DFT results

formula & space group & case & functional & average volume per atom [Å^3/atom] & experiment \\
\hline
intermetallic TaWCo6 & P-6m2, No. 187 & +2.4% axial strain in the [11-20] direction & EAM (force field) & 12.2 & - \\
Sn2Ge3Se3Te2 & R3m, No. 160 & +1.2% axial strain in the [010] direction & DFT-PBEsol & 25.5 & - \\
ZrO2 (zirconium dioxide) & Pca2_1, No. 29 & biaxially strained by -1% in the (100) plane & DFT-PBEsol & 11.1 & unstrained ZrO2 (Pca21): volume 11.28 Å³/atom (diffraction) \\
yttrium strontium titanium oxide (Y2SrTiO6) & R32, No. 155 & - & MACE-MPA-0 (machine-learned potential) & 15.4 & - \\
copper indium aluminum oxide (Cu4In3AlO8) & C2/m, No. 12 & biaxially strained by -1.5% in the (001) plane & SevenNet-l3i5 (machine-learned potential) & 13.0 & - \\
face-centered cubic ruthenium metal & - & - & DFT (LDA) & 13.1 & Ru (P63/mmc): volume 13.57 Å³/atom (diffraction) \\
tin vanadium nitride (SnVN2) & R-3m, No. 166 & - & PET-OMat-S (machine-learned potential) & 12.3 & - \\
hafnium tungsten molybdenum nitride (Hf2WMoN4) & C2/m, No. 12 & at 3 gigapascals & DFT-r2SCAN & 10.8 & - \\
ordered InAs0.6Sb0.4 & Imm2, No. 44 & - & SevenNet-0 (machine-learned potential) & 32.3 & - \\
cubic LaAlO3 & Pm-3m & - & optB86b-vdW & 10.9 & volume 11.11 Å³/atom (diffraction) \\
theta-Ni2Si & P63/mmc & at 5 GPa & DFT-PBEsol & 10.4 & Ni2Si (P63/mmc) at ambient pressure: volume 10.51 Å³/atom (diffraction) \\
Ru3Ir & P-3m1 & - & DFT-r2SCAN & 13.7 & - \\